{"formula": "RbTiBr3", "sg": "P63/mmc", "case": "-1.6% biaxial strain in the (11-20) plane", "xc": "DFT (PBEsol)", "V/N [Å³/atom]": 28.1}
{"formula": "Ir₃Cr", "sg": "Pm3̄m", "xc": "PET-OMat-S (machine-learned potential)", "V/N [Å³/atom]": 13.9}
{"formula": "C₆I₆", "sg": "P2₁/c", "xc": "HSE06+D3", "V/N [Å³/atom]": 27.0, "observed": "volume = 25.07 Å³/atom (100 K, diffraction)"}
{"formula": "Al₆NiRhCo₄", "sg": "Imm2", "xc": "PET-OMat-S (machine-learned potential)", "V/N [Å³/atom]": 12.0}
{"formula": "In₂CaO₄", "sg": "I4/mmm", "xc": "rev-vdW-DF2", "V/N [Å³/atom]": 13.2}
{"formula": "FeCaSrRaO₆", "sg": "F4̄3m", "xc": "PBEsol+U", "V/N [Å³/atom]": 13.6}
{"formula": "ReRb₂CsO₄", "sg": "I4̄", "xc": "PBEsol+U", "V/N [Å³/atom]": 21.6}
{"formula": "GaInS₃", "sg": "R3m", "xc": "r²SCAN+D3(BJ)", "V/N [Å³/atom]": 20.5}
{"formula": "PdZn₆Co", "sg": "P4/mmm", "xc": "DFT (r2SCAN)", "V/N [Å³/atom]": 13.2}
{"formula": "AlIn₂Sb₃", "sg": "I4/mmm", "case": "+1.5% uniaxial strain along [110]", "xc": "DFT (PBEsol)", "V/N [Å³/atom]": 26.2}
{"formula": "MnFeNi4Ga2", "sg": "P4/mmm", "xc": "DFT (LDA)", "V/N [Å³/atom]": 11.0}
{"formula": "ZnPtY₂", "sg": "P4/mmm", "xc": "DFT (PBEsol)", "V/N [Å³/atom]": 21.2}
{"formula": "CrMo₂WC₄", "sg": "Pmm2", "case": "Pmm2 order with 44% unlike pairs", "xc": "SevenNet-l3i5 (machine-learned potential)", "V/N [Å³/atom]": 10.1}
{"formula": "CoCu3Al6", "sg": "P3m1", "xc": "DFT (r2SCAN)", "V/N [Å³/atom]": 14.2}
{"formula": "CdSnSSe", "sg": "Pm", "xc": "rev-vdW-DF2", "V/N [Å³/atom]": 24.2}
{"formula": "InSe", "sg": "C2/m", "xc": "HSE06+D3", "V/N [Å³/atom]": 28.2}